First-principles data

At the HSE06 hybrid DFT level, VCu2LiS4 [No. 111] shows a highest zone-center phonon frequency of the computed cell of 492.2 cm^-1.

According to DFT (PBEsol), GaCuMg4 [No. 97] (under biaxial strain of -3% in the (100) plane) (remark: doubtful) has an E(ε) − E(0) of 6.122 meV/atom.

According to QSGW, cubic AlLiK2H6 (at 1.5 gigapascals) has a calculated min. direct gap of 6.395 eV.

According to DFT (PBEsol), NiPdBr6 [No. 148] (remark: not the ground state; doubtful) has a second-order elastic constant C44 of 17.76 GPa, a Poisson's ratio from the Hill-averaged bulk and shear moduli of 0.276, an aggregate compressional wave velocity VP of 2.755 km s⁻¹, an aggregate shear-wave velocity VS of 1.532 km s⁻¹ and an elastic Debye temperature θD of 177.9 K.

At the BLYP level, SiO2 [No. 20] shows a calculated min. direct gap of 5.758 eV. Measurements on SiO2 (P42/mnm) find an optical gap of 8.75 eV (single crystal, 290 K, optical absorption threshold).

At the DFT-LDA level, Sr3BaCl4I4 [No. 107] shows an E_form of -2.36 eV/atom.

According to r2SCAN+SOC, CuAgPt [No. 107] (remark: doubtful) has a mean carrier speed at the Fermi energy of 7.304 10⁵ m/s.

According to r2SCAN+rVV10, GaAu2Ni [No. 47] has a V/N of 14.9 Å3/atom.

At the r2SCAN meta-GGA level, NbGaO4 [No. 216] (-0.75% [110] uniaxial strain) shows a calculated density of 2.516 g/cm^3, an average nearest-neighbour interatomic distance of 1.818 Å, a min. Nb–1NN distance of 1.832 Å, a longest Nb bond length in the first coordination shell of 1.835 Å and an avg. transverse strain εT of 0.303 %.

According to DFT (PBEsol), Li2N3Br [P4/mbm] (remark: without LO-TO splitting) has a highest Γ-point phonon frequency of 2255 cm^-1.

At the LC-ωPBE level, MoO3 [No. 173] shows a calculated energy band gap of 9.36 eV. Experimentally, MoO3 (Pnma) has a band gap of 2.8 eV (powder, diffuse reflectance).

At the PBEsol+DMFT level, MoZrSe3Te [No. 156] (+4.5% shear, axes [1-100] and [0001]) shows a largest long-lived d-shell local moment in the paramagnetic state of 0.033 Bohr magnetons, a largest instantaneous d-shell magnetic moment of 1.802 Bohr magnetons and a ratio of the quasiparticle effective mass to the band mass of 1.023.

According to HSE06 hybrid DFT, Ag2Ca3Si [No. 123] has a lowest optical-branch frequency at the BZ center (negative for an imaginary mode) of 63.76 cm^-1.

At the DFT-LDA level, NbTiHfN3 [No. 107] (at 4.5 gigapascals) shows a N(E) within ~0.2 eV of EF of 0.335 states/eV per atom.

At the DFT (PBEsol) level, CaF2 [No. 62] shows a calculated min. direct gap of 7.700 eV. Experimentally, CaF2 (Fm-3m) has a smallest direct gap of 12.1 eV (far-UV reflectance).

At the HSE06 hybrid DFT level, TiMoGe2Si2 [Amm2] (+2% uniaxial strain along [001], other dimensions held) shows a N(E) within ~0.2 eV of EF of 0.334 states/eV per atom, an E(ε) − E(0) of 6.298 meV/atom and a uniaxial stress (+ tensile, − compressive) of 6.848 GPa.